First-principles data

Within AM05, KCO2H in Cmcm (+2% biaxial (100) strain at constant perpendicular cell length) is found to have a directionally averaged hole effective mass (harmonic mean) of 2.775 m0. ZnS (zinc monosulfide) in P63/mmc was studied in DFT-HSE06, where its computed minimum direct band gap equals 2.422 eV. In experiments on ZnS (cubic, F-43m), the band gap is 3.8 eV (single crystal). PtS2Cl6 in P-1 (at 1 GPa) was studied in HSE06+D3(BJ) (remark: doubtful), where its directionally averaged hole effective mass (harmonic mean) equals 2.397 m0. Fe4Pt3Ni in C2/m was studied in HISS, where its net spin moment equals 1.84 Bohr magnetons per atom. CSi5 in R32 was studied in GAM, where its formation energy equals 0.33 eV atom⁻¹. Within DFT-PBEsol, MnRuTa2 in P4/mmm is found to have a net spin moment of 0.02 Bohr magnetons per atom. Within DFT (LDA), Be4OsGe in F-43m is found to have a formation energy of -0.18 eV atom⁻¹. Within MS-PBEl, GeLaN2O2Sc in P3m1 is found to have a formation energy of -1.60 eV atom⁻¹. Within TM, Cr3Ni in Pm-3n (remark: doubtful: it includes the strain energy of another functional's geometry) is found to have a formation energy of 0.12 eV atom⁻¹. Within PET-OMAD-S (machine-learned potential), CaIn6Pd in P4/mmm is found to have a bulk modulus B0 of 53 GPa. Within BLYP, Au2Ga5InSr2 in C2 (using the Sr2Zn2InGa5 cell parameters) is found to have an electronic DOS in a window of about ±0.2 eV centered on the Fermi energy of 0.405 states/eV per atom. Within WC, AlGaN4Sb2 in I-4 is found to have an electronic DOS in a window of about ±0.2 eV centered on the Fermi energy of 0.293 states/eV per atom. Within OFR2, SrLaRu2Pb2 in P4mm (on the lattice of SrLaRu2Ge2) is found to have a computed Eg of 0.00 eV. Within HSE03, C2In12NP3 in P1 ((001) in-plane biaxial strain of +1.2%) is found to have a computed Eg of 0.00 eV. CuMnNaSe2 in Cm ((001) in-plane biaxial strain of -1.6%) was studied in DFT-r2SCAN, where its net spin moment equals 0.00 Bohr magnetons per atom. Within DFT (LDA), CaPbP2O8 in C2/c (remark: doubtful: it includes the strain energy of another functional's geometry) is found to have a formation energy of -2.47 eV atom⁻¹. AlInO8W2 in P-3m1 was studied in MACE-MPA-0 (machine-learned potential), where its atomic volume equals 17.5 Å^3/atom. S4Se2SnTa2 in P3m1 ((0001) in-plane biaxial strain of +2.4%) was studied in OFR2, where its electronic DOS in a window of about ±0.2 eV centered on the Fermi energy equals 0.722 states/eV per atom. C4MoNb2Ta in Cm (sheared by +5.4% between the [100] and [010] axes) was studied in PBEsol+DMFT, where its maximum PM-phase persistent d-shell moment equals 0.079 μ_B, its maximum equal-time d-shell moment equals 1.731 μ_B and its effective mass enhancement equals 1.061. FeB-type zirconium monogermanide was studied in DFT-r2SCAN, where its electronic DOS in a window of about ±0.2 eV centered on the Fermi energy equals 0.228 states/eV per atom. Within DFT-HSE06, CoMnZn2 in I4/mmm (under 6 GPa) is found to have an electronic DOS in a window of about ±0.2 eV centered on the Fermi energy of 0.224 states/eV per atom, a spin polarization near the Fermi level of 12.21 % and a maximum site-projected spin moment of 3.879 μ_B. Within DFT-r2SCAN, CmPt2 in Fd-3m (under 6 GPa) is found to have an electronic DOS in a window of about ±0.2 eV centered on the Fermi energy of 0.378 states/eV per atom, a spin polarization near the Fermi level of 19.63 % and a maximum site-projected spin moment of 6.859 μ_B. CuPt8 in I4/mmm was studied in HISS, where its computed Eg equals 0.00 eV. Within PET-OMAD-S (machine-learned potential), Al3As8Ga2Sc3 in Cmm2 is found to have a wavenumber of the lowest-lying optical phonon at the Brillouin zone centre (negative if imaginary) of 31.82 cm⁻¹. Cl4GaHg in P-1 (under 2 GPa) was studied in PET-MAD-S 1.6+D3(BJ) (machine-learned potential), where its atomic volume equals 24.2 Å^3/atom. Mo2S6W in P-6m2 was studied in r²SCAN+D3(BJ), where its formation energy equals -1.02 eV atom⁻¹. Cd3Mg2O6Zn in P2/m (under uniaxial strain of -1% in the [010] direction) was studied in DFT-r2SCAN, where its computed Eg equals 0.80 eV. Ru6TaTi5 in Cmmm (using the Ti5TaCo6 cell parameters) was studied in DFT-PBEsol, where its electronic DOS in a window of about ±0.4 eV centered on the Fermi energy equals 0.393 states/eV per atom. HfTi5Sn2O in Cm was studied in LAK, where its electronic DOS in a window of about ±0.2 eV centered on the Fermi energy equals 0.772 states/eV per atom. AsLi6Sb in P-6m2 was studied in DFT-PBEsol, where its c13 equals 1.56 GPa, its c33 equals 83.46 GPa, its c44 equals 18.86 GPa, its Voigt-Reuss-Hill Poisson ratio ν_VRH equals 0.170, its polycrystalline longitudinal sound velocity equals 4.927 km s⁻¹ and its transverse acoustic velocity vT in polycrystalline form equals 3.107 km s⁻¹. As2BaSb in C2/m (under 1 GPa) was studied in DFT-r2SCAN, where its longest As–neighbour distance in the first coordination sphere equals 2.641 Å and its volume change equals -2.627 %. Within DFT-HSE06, gamma-TeO2 in P212121 (+2.25% shear strain between [010] and [100]) is found to have a computed minimum direct band gap of 4.572 eV, a directionally averaged hole effective mass (harmonic mean) of 3.118 m0, an E_strained − E_unstrained of 0.642 meV atom⁻¹ and a σ_shear of 0.543 GPa. Experiment gives unstrained TeO2 (alpha-TeO2 (paratellurite), P41212) a smallest direct gap of 3.79 eV (powder, diffuse reflectance spectroscopy).